r2SCAN meta-GGA gives stannite Cu2HgSnSe4 (space group I-42m) (at 300 K) an a-axis lattice thermal conductivity of 1.9 W/(m K), a κ_lat (b axis) of 1.9 W/(m K) and a c-axis lattice thermal conductivity of 1.5 W/(m K).
r2SCAN+rVV10 gives MnTe2S6 (space group C2/m) (at 600 K) a κ_lat (b axis) of 3.6 W/(m K).
r2SCAN meta-GGA predicts that double perovskite NaGdMgWO6 (at 300 K) has a lattice thermal conductivity of 4.0 W/(m K), a κL (isotopically pure) of 4.0 W/(m K), a polycrystalline lattice thermal conductivity (100 nm grain size) of 2.6 W/(m K), a lattice thermal diffusivity of 1.4 mm²/s, a volumetric specific heat at constant volume of 2.77 MJ/(m³ K) and a heat-capacity-weighted anharmonic linewidth (% of frequency) of 2.5.
r2SCAN meta-GGA gives BiRhTiO6 (space group P312) (at 300 K) (remark: metallic, and in good metals electrons carry most of the heat; the lattice part leaves out scattering by electrons, so may be too high) a lattice thermal conductivity of 5.4 W/(m K), a κL (isotopically pure) of 5.4 W/(m K), a polycrystalline lattice thermal conductivity (100 nm grain size) of 3.7 W/(m K), a lattice thermal diffusivity of 2.0 mm²/s, a volumetric specific heat at constant volume of 2.75 MJ/(m³ K) and a heat-capacity-weighted anharmonic linewidth (% of frequency) of 2.3.
r2SCAN meta-GGA predicts that LiCaGaF6 (space group P-31c) (at 300 K) has an a-axis lattice thermal conductivity of 4.0 W/(m K), a κ_lat (b axis) of 4.0 W/(m K) and a c-axis lattice thermal conductivity of 3.9 W/(m K).
r2SCAN+rVV10 gives Ba2InTiS5 (space group Cmc21) (at 600 K) an a-axis lattice thermal conductivity of 1.2 W/(m K), a κ_lat (b axis) of 0.62 W/(m K) and a c-axis lattice thermal conductivity of 0.76 W/(m K).
r2SCAN+U predicts that Ba2MnNbO6 (space group I4/mmm) (at 300 K) has an a-axis lattice thermal conductivity of 7.4 W/(m K), a κ_lat (b axis) of 7.4 W/(m K) and a c-axis lattice thermal conductivity of 5.0 W/(m K).
r2SCAN+rVV10 gives BaYCuTe3 (space group Cmcm) (at 300 K) an a-axis lattice thermal conductivity of 2.5 W/(m K), a κ_lat (b axis) of 1.0 W/(m K) and a c-axis lattice thermal conductivity of 1.3 W/(m K).
r2SCAN meta-GGA predicts that Sr3DyRhO6 (space group R-3c) (at 600 K) has an a-axis lattice thermal conductivity of 2.2 W/(m K), a κ_lat (b axis) of 2.2 W/(m K) and a c-axis lattice thermal conductivity of 3.8 W/(m K).
r2SCAN meta-GGA gives V2O3(SeO4)2 (space group C2/c) (at 600 K) a lattice thermal conductivity of 1.6 W/(m K), a κL (isotopically pure) of 1.6 W/(m K), a polycrystalline lattice thermal conductivity (100 nm grain size) of 1.5 W/(m K), a lattice thermal diffusivity of 0.58 mm²/s, a volumetric specific heat at constant volume of 2.84 MJ/(m³ K) and a heat-capacity-weighted anharmonic linewidth (% of frequency) of 5.1.
r2SCAN+rVV10 predicts that MgSnAsP (space group I212121) (at 600 K) has an a-axis lattice thermal conductivity of 5.5 W/(m K), a κ_lat (b axis) of 5.7 W/(m K) and a c-axis lattice thermal conductivity of 5.9 W/(m K).
r2SCAN meta-GGA gives alpha-Li3Sb (at 300 K) an a-axis lattice thermal conductivity of 2.9 W/(m K), a κ_lat (b axis) of 2.9 W/(m K) and a c-axis lattice thermal conductivity of 2.7 W/(m K). Experimentally, Li3Sb (Fm-3m) has a thermal conductivity of 2 W/(m K) (polycrystal, 98% dense, 300 K, less the electrons' part, laser flash with Dulong-Petit heat capacity).